First-principles data

[HSE06 hybrid DFT] Sc3InN4 (P4/mmm), +0.5% uniaxial strain along [001]: computed direct band gap = 1.395 eV
[r2SCAN meta-GGA] Sn3Pd2 (P-3m1): mean atomic volume = 22 A^3/atom
[HSE06 hybrid DFT] ZnLaCa (I4mm): Θ_D (elastic) = 224.9 K
[r2SCAN meta-GGA] Pb6S5Te (C2/m) (remark: doubtful): effective mass of electrons = 0.17 m_e
[BLYP] VSc3O6 (R3) (remark: doubtful: it includes the strain energy of another functional's geometry): mixing enthalpy with respect to R-3c V2O3 and R-3c Sc2O3 = 35.03 meV atom⁻¹
[DFT (PBEsol)] Sr2Ge4Sb3As (Cm): E_f = -0.3 eV/atom
[PET-OMat-S (machine-learned potential)] NiAgScMg (F-43m): mean atomic volume = 17 A^3/atom
[DFT-LDA] L12 SnNi3 (Pm-3m): mean atomic volume = 12 A^3/atom [experimental value: volume = 13.03 Å³/atom (diffraction)]